DFT results

When rhombohedral SrThN₂ (R3̄m, no. 166) is calculated with DFT (r2SCAN), the volume per atom is 18 Å^3/atom.
When monoclinic Pb₇O₄(BO₃)Br₃ (C2/c, no. 15) is calculated with DFT (r2SCAN), the volume per atom is 22 Å^3/atom. When it is measured, the volume is 21.17 Å³/atom (293 K, diffraction).
We ran r²SCAN+rVV10 on monoclinic PdICl (P2₁/c, no. 14) and found that its volume per atom is 27 Å^3/atom.
When Si4Se3 (R-3) is calculated with r²SCAN+rVV10, the volume per atom is 24 Å^3/atom.